{"formula": "CsCl-type MnRh", "case": "+0.8% biaxial strain in the (110) plane", "xc": "r²SCAN", "volume per atom [Å^3/atom]": 14, "experiment": "unstrained MnRh (Pm-3m): volume 14.10 Å³/atom (diffraction)"}
{"formula": "Sb2ScAlO6", "sg": "R3m", "case": "+1.5% shear strain between [1-100] and [0001]", "xc": "PBEsol", "energy relative to the unstrained structure [meV/atom]": 0.216, "shear stress component [GPa]": 0.362}
{"formula": "HfPtPdAg", "sg": "I-4m2", "xc": "HSE06", "C13 [GPa]": 151.5, "C33 [GPa]": 278.9, "C44 [GPa]": 99.67, "isotropic Poisson ratio (VRH)": 0.316, "longitudinal acoustic velocity (polycrystalline average) [km/s]": 4.389, "transverse elastic wave velocity in the polycrystal [km/s]": 2.278}
{"formula": "Ga2AlPSb2", "sg": "Imm2", "xc": "PET-OMat-S (machine-learned potential)", "incompressibility [GPa]": 54}
{"formula": "Zn6HgS6Se", "sg": "R3m", "xc": "PBEsol", "remark": "doubtful", "direction-averaged optical dielectric constant": 6.915, "n_avg (long-wavelength limit, mean over directions)": 2.630}
{"formula": "NbRh5", "sg": "Cmmm", "case": "+1.2% biaxial strain in the (001) plane", "xc": "HISS", "theoretical electronic band gap [eV]": 0.0}
{"formula": "Ni2Co3", "sg": "I4/mmm", "xc": "r²SCAN", "remark": "without LO-TO splitting", "highest phonon wavenumber at q = 0 (without LO–TO splitting) [1/cm]": 246}
{"formula": "Sb2Se3", "sg": "Fdd2", "xc": "TPSS", "volume per atom [Å^3/atom]": 32, "experiment": "Sb2Se3 (Pnma): volume 27.09 Å³/atom (diffraction)"}
{"formula": "ScPt2", "sg": "I4/mmm", "xc": "MS-B86bl", "volume per atom [Å^3/atom]": 17}
{"formula": "HgGa4P4Se", "sg": "R3m", "case": "+1.5% biaxial strain in the (0001) plane, other dimensions held", "xc": "r²SCAN", "lowest q = 0 optical phonon frequency ν_opt (minus sign if imaginary) [1/cm]": 25.05}
{"formula": "Heusler TiCo2Al", "sg": "Fm-3m", "case": "+3.6% biaxial strain in the (001) plane, other dimensions held", "xc": "EAM (force field)", "remark": "without LO-TO splitting", "highest phonon wavenumber at q = 0 (without LO–TO splitting) [1/cm]": 242}
{"formula": "PbSnSe2", "sg": "P4/mmm", "case": "-0.8% biaxial strain in the (001) plane", "xc": "BEEF-vdW", "lowest q = 0 optical phonon frequency ν_opt (minus sign if imaginary) [1/cm]": -63.08}
{"formula": "InSi2", "sg": "R-3m", "xc": "HSE12s", "incompressibility [GPa]": 56}
{"formula": "CsRb2MgBr5", "sg": "Immm", "case": "-0.75% biaxial strain in the (100) plane", "xc": "r²SCAN", "theoretical minimum direct energy gap [eV]": 4.518}
{"formula": "BaAs2", "sg": "P2_1/m", "case": "on the lattice of CaAs2", "xc": "PBEsol", "remark": "without LO-TO splitting", "highest phonon wavenumber at q = 0 (without LO–TO splitting) [1/cm]": 260}
{"formula": "ordered Mg0.5Cd0.5S0.5Se0.5", "sg": "P3m1", "case": "at 3 GPa", "xc": "PBEsol", "conduction-band effective mass [m0]": 0.17}